Calculated properties

MACE-MPA-0 (machine-learned potential) predicts that InAlPBi in R3m (-3% biaxial strain in the (0001) plane) has an energy difference ΔE with respect to the unstrained lattice of 15.46 meV per atom and an average of the two in-plane principal stresses (tension taken as positive) of -2.855 GPa. MACE-MPA-0 (machine-learned potential) predicts that Hf1 N1 Ti1 in Pmn2₁, no. 31 (uniaxial [010] strain of +3.6%) has an energy difference ΔE with respect to the unstrained lattice of 12.13 meV per atom and a uniaxial stress (tension positive) of 8.014 GPa. DFT (PBE) gives Hf1 Li8 O6 in R3̄, no. 148 a hole effective mass (harmonic mean over directions) of 1.295 m_e. DFT (PBEsol) predicts that Bi1 Sb1 in P4/mmm, no. 123 (initial symmetry Pm) has a cell volume per atom of 31.3 Å³ per atom. rVV10 gives Hf1 S2 Se2 Sn1 in P3m1, no. 156 a cell volume per atom of 24.8 Å³ per atom. DFT (PBEsol) predicts that inverse spinel MgGa₂O₄ in Imma, no. 74 (uniaxial [001] strain of +2.25%) has an energy difference ΔE with respect to the unstrained lattice of 2.721 meV per atom and a uniaxial stress (tension positive) of 4.023 GPa. GW (G0W0@PBE) predicts that Al1 Ga1 In2 S6 in P6̄m2, no. 187 (at 1 GPa) (remark: doubtful: the step to a band edge, which was taken from another method's bands, may not hold here) has a calculated band gap Eg of 1.00 eV. PET-OMat-S (machine-learned potential) predicts that α-ZrSi (sheared by +1.12% between the [010] and [100] axes) has an energy difference ΔE with respect to the unstrained lattice of 0.915 meV per atom and a σ_shear of 1.484 GPa. DFT (PBEsol) gives ZnIn2S4 in I-4 a ΔEf of -0.65 eV per atom. DFT (PBE) gives VMnAlC in P-3m1 (P3m1 order with 0% unlike pairs) a net spin moment of 0.55 μB/atom. DFT-LDA predicts that Li3 Sb1 in P4/mmm, no. 123 has a density of electronic states g(E) within roughly 0.2 eV on either side of the Fermi level of 0.440 states/eV per atom and an average band velocity magnitude at EF of 5.760 10⁵ m/s. WC predicts that Cd1 Mg1 Sc2 V2 in Cmmm, no. 65 has a density of electronic states g(E) within roughly 0.2 eV on either side of the Fermi level of 0.702 states/eV per atom. DFT (PBEsol) predicts that Cu2 Fe1 S4 Sn1 in Fmm2, no. 42 has a ΔEf of -0.36 eV per atom. When Cu2 Fe1 S4 Sn1 (I-42m) is measured, the formation enthalpy is -417.3 kJ/mol (298.15 K, calorimetry of reaction from binary sulfides). HSE06@PBE gives In2 S1 Se1 in R3m, no. 160 (at 2 GPa) a calculated band gap Eg of 1.04 eV. PET-OMat-S+D3(BJ) (machine-learned potential) gives Ca3 Ge1 S1 in Imma, no. 74 (uniaxial [010] strain of -1.5%) a cell volume per atom of 27.3 Å³ per atom. PBE+D3(BJ) gives Mo1 Se8 Ta1 W2 in Pmm2, no. 25 ((010) in-plane biaxial strain of +1%) an energy difference ΔE with respect to the unstrained lattice of 2.640 meV per atom and an average of the two in-plane principal stresses (tension taken as positive) of 2.151 GPa. MACE-MPA-0 (machine-learned potential) gives Cr1 Li1 S2 in C2/m, no. 12 (uniaxial strain ∥ [001]: +1%, transverse dimensions constant) an energy difference ΔE with respect to the unstrained lattice of 0.552 meV per atom and a uniaxial stress (tension positive) of 1.087 GPa. SevenNet-0+D3(BJ) (machine-learned potential) predicts that ScBiGa2O6 in R3 has a cell volume per atom of 11.5 Å³ per atom. DFT (PBE) predicts that Ga3 N4 Sc1 in Pm3̄m, no. 221 has a minimum optical phonon frequency ω_min at the Γ point (imaginary modes negative) of 142.1 cm⁻¹. rigid-ion Morse (force field) predicts that SnTiSi2O8 in Cmmm (remark: without LO-TO splitting) has a highest phonon wavenumber at q = 0 (without LO–TO splitting) of 949 cm⁻¹. HSE06@PBE predicts that Cd2SiO4 in I4/mmm (on the lattice of Mg2SiO4) has a calculated min. direct gap of 4.696 eV. DFT (PBE) predicts that As2 Hf1 P2 Zr1 in Pm, no. 6 (uniaxial strain ∥ [100]: +2.4%, transverse dimensions constant) has a calculated band gap Eg of 0.00 eV. DFT-LDA gives Lu1 O4 Ta1 in P4̄m2, no. 115 a ΔEf of -3.59 eV per atom. DFT (PBE) predicts that a 2D sheet of Br4 Hg1 Zn1 (remark: doubtful) has an electron effective mass m* of 0.40 m_e.